At the DFT-r2SCAN level, Ba$_{8}$SrB$_{6}$N$_{12}$ [Pm$\bar{3}$m, No. 221] shows a volume of 18.8 Å³/atom. According to DFT-HSE06, CuRuO$_{4}$ [Pnc2, No. 30] has a volume of 9.9 Å³/atom. According to DFT-r2SCAN, CrNi$_{9}$Ge$_{2}$ [P4/mmm, No. 123] has a volume of 11.0 Å³/atom. According to r²SCAN+rVV10, Mg2Ni2Sn [Immm] has a volume of 16.4 Å³/atom. At the r²SCAN+rVV10 level, Sr$_{2}$Sc$_{2}$Sn$_{2}$O [I4/mmm, No. 139] shows a volume of 24.9 Å³/atom. According to r²SCAN+U, Ti$_{2}$V(PO$_{4}$)$_{3}$ [Cmcm, No. 63] has a volume of 11.1 Å³/atom. According to r²SCAN+rVV10, CaBi$_{2}$Te$_{4}$ [R$\bar{3}$m, No. 166] has a volume of 34.5 Å³/atom. According to HSE06+D3, ZnS [P6222] has a volume of 17.3 Å³/atom. Measurements on ZnS (16-layer polytype, P63mc) find a volume of 19.78 Å³/atom (diffraction). According to DFT-r2SCAN, MgMnSe2 [P-4m2] has a volume of 25.7 Å³/atom. According to DFT-r2SCAN, VCoP [Pnma, No. 62] has a volume of 11.4 Å³/atom. At the DFT-r2SCAN level, Mn2InMo3Se8 [R-3m] shows a volume of 23.6 Å³/atom. According to DFT-r2SCAN, ScCrTeO$_{6}$ [P$\bar{3}$1c, No. 163] has a volume of 11.2 Å³/atom. According to r²SCAN+rVV10, Si2BP [I-42d] has a volume of 15.1 Å³/atom. According to DFT-HSE06, K$_{3}$NbO$_{4}$ [I$\bar{4}$2m, No. 121] has a volume of 21.8 Å³/atom. According to DFT-r2SCAN, MoNiP [P$\bar{6}$2m, No. 189] has a volume of 12.1 Å³/atom. In experiments on it, the volume is 12.24 Å³/atom (diffraction). According to DFT-r2SCAN, Mg5CdS6 [C2/m] has a volume of 18.1 Å³/atom. According to r²SCAN+U, α-B2O3 [P3121] has a volume of 9.2 Å³/atom. Measurements on B2O3 (P3121) find a volume of 9.05 Å³/atom (diffraction). At the DFT-HSE06 level, CuGeAsTe [Pca2$_{1}$, No. 29] shows a volume of 24.5 Å³/atom. According to DFT-r2SCAN, MgIn5O8 [F-43m] has a volume of 13.5 Å³/atom. At the DFT-r2SCAN level, MnPtAsO$_{6}$ [P$\bar{3}$1c, No. 163] shows a volume of 10.2 Å³/atom. According to r²SCAN+rVV10, BaCdS$_{2}$ [Pnma, No. 62] has a volume of 26.3 Å³/atom. When it is measured, the volume is 26.38 Å³/atom (diffraction). According to r²SCAN0, Bi$_{2}$Mg$_{4}$O$_{9}$ [P$\bar{3}$c1, No. 165] has a volume of 11.2 Å³/atom. According to DFT-r2SCAN, HfSnO$_{4}$ [P2/c, No. 13] has a volume of 12.0 Å³/atom. According to DFT-PBEsol, ErRh2B2C [I4/mmm] has a volume of 11.9 Å³/atom. At the r²SCAN+rVV10 level, KInSe$_{2}$ [Fdd2, No. 43] shows a volume of 31.4 Å³/atom. In experiments on KInSe2 (C2/c), the volume is 31.17 Å³/atom (diffraction). According to r²SCAN+rVV10, Cu5As [Cmmm] has a volume of 12.1 Å³/atom. At the DFT-r2SCAN level, Hf3Co4Si4 [Immm] shows a volume of 13.7 Å³/atom. According to OFR2, Co$_{2}$CuGe$_{2}$ [P$\bar{6}$m2, No. 187] has a volume of 12.9 Å³/atom. According to r²SCAN+rVV10, Mg$_{3}$Ni$_{2}$Hg$_{2}$ [Cmmm, No. 65] has a volume of 17.2 Å³/atom. According to DFT-r2SCAN, SrRh2B2 [I4/mmm] has a volume of 16.0 Å³/atom. Experiment gives SrRh2B2 (Fddd) a volume of 15.02 Å³/atom (diffraction). At the r²SCAN+rVV10 level, SrAs$_{2}$O$_{6}$ [P6$_{3}$/mcm, No. 193] shows a volume of 12.3 Å³/atom. At the DFT-r2SCAN level, ThOS [P4/nmm, No. 129] shows a volume of 17.9 Å³/atom. When ThOS (P4/nmm) is measured, the volume is 17.62 Å³/atom (100 K, diffraction).